{"compound": "Sn2Si3O10", "space_group": "C2", "system": "on the lattice of Ge2Si3O10", "method": "PBE", "remark": "doubtful", "directionally averaged hole effective mass (harmonic mean) [m_e]": 4.262}
{"compound": "HfNbC2", "space_group": "C2/c", "method": "PET-OMat-S (machine-learned potential)", "cell volume per atom [Å^3/atom]": 11.9}
{"compound": "ZnNSe3", "space_group": "C2/m", "method": "LDA", "cell volume per atom [Å^3/atom]": 18.9}
{"compound": "Mn-Fe compound MnFe2", "space_group": "P-3m1", "system": "-4.5% biaxial strain in the (0001) plane", "method": "PBE", "remark": "doubtful: the cell isn't fully relaxed", "lowest optical-branch frequency at the BZ center (negative for an imaginary mode) [cm^-1]": 160.0}
{"compound": "MnFe2Ni3", "space_group": "Pmmm", "method": "PET-OMat-S (machine-learned potential)", "cell volume per atom [Å^3/atom]": 11.4}
{"compound": "tetragonal SiS2", "system": "-1.5% uniaxial strain along [100]", "method": "SevenNet-l3i5 (machine-learned potential)", "lowest optical-branch frequency at the BZ center (negative for an imaginary mode) [cm^-1]": 102.9}
{"compound": "FeCoPdNi", "space_group": "Pmmm", "system": "+3.6% shear strain between [001] and [100]", "method": "PBE", "net spin moment [μB per atom]": 1.38, "experiment": "unstrained FeCoPdNi (alloy, Fm-3m): saturation moment per atom = 1.453 μB (50 K, isothermal magnetization)"}
{"compound": "lithium copper zirconium antimonide LiCuZr4Sb6", "space_group": "I-42m", "method": "vdW-DF-cx", "near-Fermi-level density of states (DOS, window half-width ≈ 0.4 eV) [states/eV per atom]": 0.552}
{"compound": "Pt-Sn compound PtSn4", "space_group": "Ccce", "system": "-2% biaxial strain in the (001) plane", "method": "MACE-MPA-0 (machine-learned potential)", "cell volume per atom [Å^3/atom]": 24.0, "experiment": "unstrained PtSn4 (Ccce): volume = 23.39 Å³/atom (diffraction)"}
{"compound": "cesium potassium niobium oxide CsKNb2O6", "space_group": "P4/mmm", "method": "PBEsol", "electron band mass [m_e]": 0.38}
{"compound": "TbCo4Ni3O12", "space_group": "Im-3", "method": "PBE+U", "lattice parameter along the a axis [Å]": 7.268}
{"compound": "Al4TeSeS2", "space_group": "Fmm2", "method": "r2SCAN", "crystallographic density D_x [g/cm³]": 3.148, "mean NN distance [Å]": 2.489, "lattice parameter along the a axis [Å]": 5.959, "lattice parameter b [Å]": 11.12, "unit-cell parameter c [Å]": 12.05, "average distance from the Al site to its first coordination shell [Å]": 3.009}
{"compound": "copper tin oxide CuSn3O4", "system": "ultrathin sheet, +3% uniaxial strain in its plane, at right angles to a shortest lattice vector", "method": "PBEsol", "remark": "doubtful", "workfunction [eV]": 4.91}
{"compound": "antifluorite K2SnCl6", "method": "MS2", "electron band mass [m_e]": 0.48}
{"compound": "titanium molybdenum aluminum carbide Ti2MoAlC2", "space_group": "P6_3mc", "system": "at 7.5 GPa", "method": "PBE", "cell volume per atom [Å^3/atom]": 12.0}
{"compound": "molybdenum phosphide MoP", "space_group": "P6_3/mmc", "method": "PBEsol", "remark": "doubtful: it includes the strain energy of another functional's geometry", "ΔH_f [eV atom⁻¹]": -0.69}
{"compound": "Li2SbNbO6", "space_group": "R-3", "system": "+2% uniaxial strain along [11-20], other dimensions held", "method": "PBEsol", "remark": "doubtful", "directionally averaged hole effective mass (harmonic mean) [m_e]": 2.086}
{"compound": "La-Co-Al compound LaCoAl2", "space_group": "Cmmm", "method": "LDA", "computed E_gap [eV]": 0.00}
{"compound": "GaSBr", "space_group": "Pmmn", "method": "LDA", "remark": "doubtful", "directionally averaged hole effective mass (harmonic mean) [m_e]": 0.650}
{"compound": "molybdenum vanadium sulfide MoVS4", "space_group": "P-6m2", "system": "-3.6% biaxial strain in the (0001) plane", "method": "PBE+D3(BJ)", "strain perpendicular to the (0001) plane [%]": 1.417}
{"compound": "NbWS4", "system": "sheet, +2% biaxial strain in its plane", "method": "PBEsol", "workfunction [eV]": 6.00}
{"compound": "molybdenum zirconium titanium silicide MoZrTi2Si4", "space_group": "Pmmm", "method": "PBEsol", "near-Fermi-level density of states (DOS, window half-width ≈ 0.2 eV) [states/eV per atom]": 0.512}
{"compound": "Mn2P2S3Se3", "space_group": "Cm", "method": "rev-vdW-DF2", "net spin moment [μB per atom]": 0.00}
{"compound": "In2SeS", "space_group": "P-6m2", "system": "P-6m2 order with 0% unlike pairs", "method": "PBE+D3(BJ)", "ΔH_f [eV atom⁻¹]": -0.53}